Simulation summary

optPBE-vdW gives a cobalt-on-copper substitution (Co_Cu) in spinel GeCu₂O₄ (1 in 8) (remark: not the ground state; doubtful: the moment doesn't fit the electron count, so bands are partly filled on this k-mesh) a calculated widest DOS gap near the Fermi level E_F of 0.270 eV and a calculated energy of the lowest unoccupied state relative to the highest occupied state of 0.000 eV. GW (G0W0@r2SCAN) gives a neutral F interstitial in CsNaPbF6 [P312] (27-atom cell) a calculated widest DOS gap near the Fermi level E_F of 6.897 eV and a calculated energy of the lowest unoccupied state relative to the highest occupied state of 6.897 eV. HSE06 predicts that a zinc-on-aluminum substitution (Zn_Al) in cubic double perovskite Sr₂AlNbO₆ (1 in 4) has a calculated widest DOS gap near the Fermi level E_F of 3.770 eV, a calculated energy of the lowest unoccupied state relative to the highest occupied state of 0.000 eV and a maximum spin magnetic moment on a single atom of 0.149 μB. DD-r2SCANH predicts that a neutral mercury-on-magnesium antisite defect (Hg_Mg) (site 2 of 2) in Mg₂Cd₃HgS₆ [Cm] (36-atom cell) has a calculated widest DOS gap near the Fermi level E_F of 2.827 eV and a calculated energy of the lowest unoccupied state relative to the highest occupied state of 2.827 eV. r2SCAN gives a selenium-on-aluminum substitution (Se_Al) in monoclinic AlNbO₄ (1 in 6) a calculated widest DOS gap near the Fermi level E_F of 2.067 eV and a calculated energy of the lowest unoccupied state relative to the highest occupied state of 0.654 eV. HSE06 gives a gallium-on-platinum substitution (Ga_Pt) in pyrite PtN₂ (1 in 16) a calculated widest DOS gap near the Fermi level E_F of 2.212 eV and a calculated energy of the lowest unoccupied state relative to the highest occupied state of 0.000 eV. r2SCANh gives a neutral V vacancy in VMoF6 [R-3] (32-atom cell) a calculated widest DOS gap near the Fermi level E_F of 1.223 eV, a calculated energy of the lowest unoccupied state relative to the highest occupied state of 1.223 eV, a total spin moment m_s of the cell of 15 μB and a maximum spin magnetic moment on a single atom of 1.972 μB. optB86b-vdW gives ZnWO4 [P2/c] a calculated widest DOS gap near the Fermi level E_F of 3.002 eV and a calculated energy of the lowest unoccupied state relative to the highest occupied state of 3.002 eV. DD-r2SCANH predicts that a germanium-on-boron substitution (Ge_B) in RbBC₄N₄ [I4₁/a] (1 in 4) (remark: doubtful: the cell's symmetry or starting geometry may have kept it from a lower structure) has a calculated widest DOS gap near the Fermi level E_F of 5.856 eV, a calculated energy of the lowest unoccupied state relative to the highest occupied state of 3.403 eV and a maximum spin magnetic moment on a single atom of 0.089 μB. WC predicts that a neutral Tl-on-Rb antisite in RbTlZn2Sb2 [P-3m1] (24-atom cell) has a calculated widest DOS gap near the Fermi level E_F of 0.585 eV and a calculated energy of the lowest unoccupied state relative to the highest occupied state of 0.585 eV. r2SCAN predicts that Cl substituting for S (next to 1 Mo and 2 W) in a sheet of WMoS2Te2 (1 in 12) has a calculated widest DOS gap near the Fermi level E_F of 1.032 eV and a calculated energy of the lowest unoccupied state relative to the highest occupied state of 0.000 eV. LDA predicts that Ag substituting for Cu in KNa2Cu3P2 [R-3m] (1 in 12) has a calculated widest DOS gap near the Fermi level E_F of 0.515 eV and a calculated energy of the lowest unoccupied state relative to the highest occupied state of 0.515 eV. HSE06 predicts that an arsenic-on-sulfur substitution (As_S) in Th₂N₂S [P3̄m1] (1 in 6) has a calculated widest DOS gap near the Fermi level E_F of 1.934 eV, a calculated energy of the lowest unoccupied state relative to the highest occupied state of 0.251 eV, a total spin moment m_s of the cell of 1 μB and a maximum spin magnetic moment on a single atom of 0.276 μB. LDA predicts that LaCrF₆ [Fm3̄m] has a calculated widest DOS gap near the Fermi level E_F of 1.914 eV and a calculated energy of the lowest unoccupied state relative to the highest occupied state of 1.914 eV. PBEsol predicts that an antimony-on-zinc substitution (Sb_Zn) (site 2 of 2) in 4H-ZnS (6.25% Sb) has a calculated widest DOS gap near the Fermi level E_F of 1.212 eV and a calculated energy of the lowest unoccupied state relative to the highest occupied state of 0.000 eV. Experiment gives undoped ZnS (4H, P63mc) a band gap of 3.85 eV. HSE06 predicts that a bismuth-on-arsenic substitution (Bi_As) (site 1 of 2) in RuAsSe [P2₁] (1 in 12) has a calculated widest DOS gap near the Fermi level E_F of 1.578 eV and a calculated energy of the lowest unoccupied state relative to the highest occupied state of 1.578 eV. HSE06 gives alpha-GeTe a calculated widest DOS gap near the Fermi level E_F of 0.748 eV and a calculated energy of the lowest unoccupied state relative to the highest occupied state of 0.748 eV. Measurements on GeTe (R3m) find an optical gap of 0.5 eV. HSE06 predicts that an iridium-on-zinc substitution (Ir_Zn) in ZnTe [P6₄22] (1 in 12) has a calculated widest DOS gap near the Fermi level E_F of 0.662 eV and a calculated energy of the lowest unoccupied state relative to the highest occupied state of 0.000 eV. Experimentally, undoped ZnTe (cubic, F-43m) has a band gap of 2.26 eV (300 K). r2SCANh gives a carbon-on-nitrogen substitution (C_N) (site 2 of 4) in ScGa₃Al₂N₆ [R3] (1 in 24) a calculated widest DOS gap near the Fermi level E_F of 2.480 eV, a calculated energy of the lowest unoccupied state relative to the highest occupied state of 1.173 eV, a total spin moment m_s of the cell of 1 μB and a maximum spin magnetic moment on a single atom of 0.429 μB. r2SCAN predicts that a sodium-on-potassium substitution (Na_K) in KCNSe [P2₁/c] (1 in 8) has a calculated widest DOS gap near the Fermi level E_F of 4.261 eV and a calculated energy of the lowest unoccupied state relative to the highest occupied state of 4.261 eV. HSE06 predicts that a neutral O vacancy (next to 3 Ti and 1 V) in Ti2VO5 [C2/c] (32-atom cell) has a calculated widest DOS gap near the Fermi level E_F of 0.503 eV, a calculated energy of the lowest unoccupied state relative to the highest occupied state of 0.503 eV, a total spin moment m_s of the cell of 12 μB and a maximum spin magnetic moment on a single atom of 2.442 μB. HSE06 predicts that Cd4MnS4Se [I-4] has a calculated widest DOS gap near the Fermi level E_F of 1.906 eV, a calculated energy of the lowest unoccupied state relative to the highest occupied state of 1.906 eV and a maximum spin magnetic moment on a single atom of 4.465 μB. GAM gives a lead-on-cadmium substitution (Pb_Cd) in CdCN₂ [R3̄m] (1 in 13) a calculated widest DOS gap near the Fermi level E_F of 2.740 eV and a calculated energy of the lowest unoccupied state relative to the highest occupied state of 2.740 eV. r2SCANh predicts that a cobalt-on-aluminum substitution (Co_Al) in chalcopyrite AgAlSe₂ (1 in 8) has a calculated widest DOS gap near the Fermi level E_F of 1.111 eV, a calculated energy of the lowest unoccupied state relative to the highest occupied state of 0.342 eV, a total spin moment m_s of the cell of 4 μB and a maximum spin magnetic moment on a single atom of 2.626 μB. When undoped AgAlSe2 (I-42d) is measured, the band gap is 2.55 eV. optB86b-vdW gives a nickel-on-chromium substitution (Ni_Cr) in NaCaCrH₆ [F4̄3m] (1 in 4) (remark: doubtful: the moment doesn't fit the electron count, so bands are partly filled on this k-mesh) a calculated widest DOS gap near the Fermi level E_F of 1.611 eV and a calculated energy of the lowest unoccupied state relative to the highest occupied state of 0.000 eV. DD-r2SCANH+SOC gives Al₇PAs₆ [Cm] a calculated widest DOS gap near the Fermi level E_F of 2.305 eV and a calculated energy of the lowest unoccupied state relative to the highest occupied state of 2.305 eV. HSE06 gives K₂BaMnV₂O₈ [P3̄m1] a calculated widest DOS gap near the Fermi level E_F of 4.259 eV, a calculated energy of the lowest unoccupied state relative to the highest occupied state of 4.259 eV and a maximum spin magnetic moment on a single atom of 4.440 μB. HSE06+D3(BJ) gives a neutral cadmium-on-magnesium antisite defect (Cd_Mg) in MgCd₂SnO₄ [Amm2] (32-atom cell) (remark: doubtful: a label or description may not fit the structure that was computed) a calculated widest DOS gap near the Fermi level E_F of 1.265 eV. PBEsol gives Au substituting for Hg (next to 4 Se) in Cs2Hg3Se4 [C2/m] (1 in 12) a calculated widest DOS gap near the Fermi level E_F of 0.799 eV and a calculated energy of the lowest unoccupied state relative to the highest occupied state of 0.048 eV. Experiment gives undoped Cs2Hg3Se4 (Ibam) a band gap of 2.6 eV. HSE06 predicts that Cu₂HgSnTe₄ [I4̄2m] has a calculated widest DOS gap near the Fermi level E_F of 0.448 eV and a calculated energy of the lowest unoccupied state relative to the highest occupied state of 0.448 eV. HSE06 predicts that Ge substituting for Bi (site 2 of 2) in Sr2Bi2O5 [P21/m] (1 in 8) has a calculated widest DOS gap near the Fermi level E_F of 1.751 eV, a calculated energy of the lowest unoccupied state relative to the highest occupied state of 1.751 eV, a total spin moment m_s of the cell of 1 μB and a maximum spin magnetic moment on a single atom of 0.121 μB. SCAN predicts that CaCr₂O₆ [C2/m] has a calculated widest DOS gap near the Fermi level E_F of 0.801 eV and a calculated energy of the lowest unoccupied state relative to the highest occupied state of 0.480 eV.